How well do first-principles methods describe C10H9BrO2 (P-1)?

Volume: calculated: r2SCAN+rVV10 9.93 Å³/atom | experiment: 10.47 Å³/atom (100 K, diffraction); 10.37 Å³/atom (123 K, diffraction); 10.82 Å³/atom (150 K, diffraction)